CsAuSe (Cmcm), +3.6% uniaxial strain along [100], other dimensions held by r2SCAN+D3(BJ) -> theoretical smallest direct gap 2.381 eV
orthorhombic AgIrRu2 (Pmm2, orthorhombic), -0.5% biaxial strain parallel to (001) by PET-OMAD-S (machine-learned potential) -> cell volume per atom 14 Å^3/atom
Zn2AsI (R3m) by PBEsol (remark: doubtful: the gap is so narrow that the bands may be inverted) -> average electron effective mass 0.08 m_e
trigonal ordered Ge0.75Si0.25 (P3m1, trigonal) by MACE-MPA-0 (machine-learned potential) -> formation energy per atom 0.0 eV/atom
orthorhombic Bi2Ca (Cmcm, orthorhombic) by PBEsol -> mean density of states in a window of roughly ±0.2 eV centred on E_F 0.398 states/eV per atom
trigonal ordered Sn0.25Si0.75 (P3m1, trigonal), at the lattice parameters of GeSi3 by LAK (remark: doubtful: the gap is so narrow that the bands may be crossed or inverted) -> theoretical energy band gap 0.1 eV
trigonal SnTaS3Se (P3m1, trigonal) by PBE (remark: doubtful: it includes the strain energy of another functional's geometry) -> formation energy per atom -0.6 eV/atom
B2 AlSc, +1.2% biaxial strain parallel to (001) by r²SCAN -> cell volume per atom 19 Å^3/atom
tetragonal GaLiCs2Cl6 (P4/mmm, tetragonal) by HSE06 -> theoretical energy band gap 1.9 eV
monoclinic IrMo2ZrSi4 (Pm, monoclinic) by PBE (remark: doubtful: it includes the strain energy of another functional's geometry) -> formation energy per atom -0.4 eV/atom
GeS, freestanding sheet by LDA -> ionization potential 4.7 eV
RuCoAl2 (I4/mmm) by MACE-MPA-0 (machine-learned potential) -> frequency of the lowest Γ-point optical mode (negative values denote imaginary frequencies) 156.7 cm⁻¹
rock-salt AlAs (Fm-3m), -3% biaxial strain in the (001) plane by PBEsol -> cell volume per atom 17 Å^3/atom; vs measured: unstrained AlAs (F-43m): volume 22.67 Å³/atom (diffraction)
alpha-GaPO4 (P3_121, trigonal), +1.5% biaxial strain parallel to (0001) by PBEsol (remark: doubtful: the differences between the cells may be largely numerical noise or rounding) -> directionally averaged hole effective mass (harmonic mean) 5.411 m_e
pyrite-type MgTe2, +0.75% biaxial strain parallel to (111) by PBE -> strain energy E_s 0.778 meV atom⁻¹, direction-averaged in-plane stress σ_ip (positive for tension) 0.560 GPa
MoCoNi (P3m1) by PBEsol (remark: doubtful) -> spin polarization around the Fermi energy -11.33 %
HfZrTi2O8 (Cm), -3% uniaxial strain along [010], other dimensions held by r²SCAN -> static dielectric constant 17
rhombohedral MnLaO3 (R-3c, rhombohedral) by PBE -> a-axis length 5.605 Å, c-axis length 13.44 Å, crystallographic density D_x 6.592 g/cm3, mean nearest-neighbour distance 2.088 Å; vs measured: a = 5.523, c = 13.365 Å (powder XRD), density 6.785 g/cm³ (trigonal R-3c, polycrystal, XRD Rietveld)
tetragonal WSi2 (I4/mmm, tetragonal), +1% uniaxial strain parallel to [001] by PBEsol -> mean density of states in a window of roughly ±0.2 eV centred on E_F 0.091 states/eV per atom, strain energy E_s 2.061 meV atom⁻¹, σ_uniaxial (tensile > 0) 4.986 GPa
orthorhombic TiZrPb2O6 (Pmm2, orthorhombic), -1% biaxial strain parallel to (001) by r²SCAN -> theoretical smallest direct gap 2.730 eV
tetragonal ZnSiP2 (P4/mmm, tetragonal) by PBEsol -> formation energy per atom 0.4 eV/atom; vs measured: ZnSiP2 (I-42d): formation enthalpy -123.9 kJ/mol, or -0.321 eV/atom
orthorhombic SnB2CGe (Ima2, orthorhombic), at 9 GPa by PBEsol -> cell volume per atom 13 Å^3/atom
orthorhombic SnVS4 (Cmmm, orthorhombic) by rSCAN -> mean density of states in a window of roughly ±0.2 eV centred on E_F 0.290 states/eV per atom, spin polarization around the Fermi energy 69.21 %, max. atomic spin moment m_s 1.324 μ_B
rhombohedral ordered Al0.2Sc0.8N (R-3m, rhombohedral), +1% biaxial strain parallel to (0001) by LDA (remark: doubtful: the gap is so narrow that the bands may be crossed or inverted) -> theoretical energy band gap 0.0 eV
Cu2In2Se3S (C2), -0.8% uniaxial strain along [010] by WC -> strain energy E_s 0.150 meV atom⁻¹, σ_uniaxial (tensile > 0) -0.263 GPa
L12 AuPd3, ε_biax = +2% in the (110) plane, all other strains zero by r²SCAN -> mean density of states in a window of roughly ±0.2 eV centred on E_F 1.208 states/eV per atom, strain energy E_s 14.45 meV atom⁻¹, direction-averaged in-plane stress σ_ip (positive for tension) 6.937 GPa
willemite-II Si3N4 (I-43d) by HSE06@PBE -> theoretical smallest direct gap 5.672 eV; vs measured: Si3N4 (c (cubic), Fd-3m): band gap 4.8 eV
orthorhombic Mo2NbTaP4 (Amm2, orthorhombic), +1.5% biaxial strain parallel to (001) by r²SCAN -> cell volume per atom 15 Å^3/atom
KLiTa2O6 (R32) by PBEsol -> directionally averaged hole effective mass (harmonic mean) 1.958 m_e
Rb2SnF6 (P-3m1) by PBE -> cell volume per atom 18 Å^3/atom
orthorhombic Zr2HfBa3O9 (Cmmm, orthorhombic), +3% biaxial strain parallel to (001) by PBEsol -> longest center-to-vertex distance in the O coordination polyhedron 2.166 Å, perpendicular strain ε_⊥ along the (001) normal -1.380 %
cubic TiC by PBEsol (remark: without LO-TO splitting) -> highest optical phonon frequency at Γ 541 cm⁻¹